According to PBE, rhombohedral MoHfCN in #160 (cell parameters taken from TiHfCN) has a density of states within about 0.2 eV of the Fermi level of 0.365 states/eV per atom and a mean Fermi velocity of 5.370 10⁵ m/s.

At the PBE level, cubic SnSiO4 in #216 shows a bulk modulus of 105 GPa.

According to LDA, wurtzite AlP in P63mc has a lowest optical phonon at the zone centre (negative if imaginary) of 99.81 cm⁻¹ and a mean electronic relative permittivity of 8.415. Measurements on AlP (zinc-blende, F-43m) find an electronic permittivity of 7.5.

According to PBE, theta-Al2O3 in C2/m has a formation energy of -3.0 eV per atom. In the lab, Al2O3 (α, R-3c) shows a formation enthalpy of -400.4 kcal/mol (298.16 K).

According to PBE, rhombohedral Ni3PSn2Cl in #160 has a formation energy of -0.3 eV per atom.

According to PBE, trigonal HfTaCSn in #156 has a density of states within about 0.2 eV of the Fermi level of 0.642 states/eV per atom.

According to r²SCAN, orthorhombic Ge2N2O in #36 (uniaxially strained by -0.5% along [001]) has a volume of 14 Å³ per atom. In experiments on unstrained Ge2N2O (Cmc21), the volume is 13.68 Å³/atom (diffraction).

At the MACE-MPA-0 (machine-learned potential) level, tetragonal BaZrO2Se in #123 shows a bulk modulus of 90 GPa.